The (0 0 1) face of orthorhombic bismuth orthophosphate (space group Cmcm) (film thickness 14.4 Å) was studied in GGA-PBEsol, where its calculated band gap equals 3.76 eV. Experiment gives BiPO4 (P21/c) an optical gap of 3.8 eV (from a Tauc plot for an indirect gap, at an unstated temperature, by diffuse reflectance, on a powder). The (1 0 0) face of tetragonal CaBe2Ge2 (space group P4/nmm) (film thickness 4.0 Å) was studied in PBEsol+D3, where its DOS near E_F (about ±0.2 eV) equals 0.492 states/eV per atom. The (11-20) face of rhombohedral ordered CdS0.5Se0.5 (space group R3m) (film thickness 6.3 Å) was studied in GGA-PBEsol, where its E_vac − E_VBM equals 5.73 eV. Within r²SCAN, monoclinic calcium diantimonide (space group P21/m) is found to have a volume per atom of 29.4 Å3/atom. Within GGA-PBEsol, rhombohedral ordered Ga0.5In0.5N (space group R-3m) is found to have a volume per atom of 11.0 Å3/atom. Within GGA-PBEsol, Sn substituting for Al in B2 CoAl (space group Pm-3m) (1 in 16) is found to have a substitution energy of 1.82 eV. The (1 1 0) face of B2 caesium bromide (film thickness 9.0 Å) was studied in GGA-PBEsol, where its surface energy equals 0.15 J m-2. The (100) surface of Ni2GeSi (space group Pmn21) (5.1 Å film) was studied in GGA-PBEsol, where its surface energy equals 1.87 J m-2. A sheet of CrSiTe3 (space group R-3) (1 layer) was studied in DFT-LDA (remark: doubtful: it includes the strain energy of another functional's geometry), where its formation energy from the elements equals -0.05 eV atom⁻¹. Within GGA-PBE, Cl substituting for Se (next to 1 Hf and 2 Ta) in a sheet of HfTaSe4 (under -3% of biaxial strain in its plane, 4.17% Cl) is found to have a DOS near E_F (about ±0.4 eV) of 0.291 states/eV per atom. Within GGA-PBEsol, the (001) surface of rock-salt ZrC (space group Fm-3m) (14.0 Å film) (remark: doubtful) is found to have a work function of 4.10 eV. Experiment gives ZrC (Fm-3m) a work function of 3.8 eV. A phosphorus atom occupying a selenium lattice site (site 2 of 3) in trigonal ordered HgS0.5Se0.5 (space group P3m1) (substitution level 1/9) was studied in GGA-PBE (remark: doubtful), where its net spin magnetic moment per cell equals 0.433 Bohr magnetons and its largest atomic spin magnetic moment equals 0.032 Bohr magnetons. rhombohedral ordered LiMg0.75Cd0.25 (space group R-3m) was studied in r²SCAN, where its DOS near E_F (about ±0.4 eV) equals 0.358 states/eV per atom. Within GGA-PBEsol, a neutral indium-site vacancy in a sheet of ordered In0.5Ga0.5S (supercell of 36 atoms) (remark: doubtful) is found to have an E_vac − E_VBM of 6.30 eV. Within Stillinger-Weber (force field), rhombohedral Hg4ZnSeTe4 (space group R3m) (remark: without LO-TO splitting) is found to have an ω_max(Γ) of 265 cm⁻¹. Within PET-MAD-S 1.6 (machine-learned potential), Sn2SiGe3 (space group P3m1) (remark: without LO-TO splitting) is found to have an ω_max(Γ) of 367 cm⁻¹.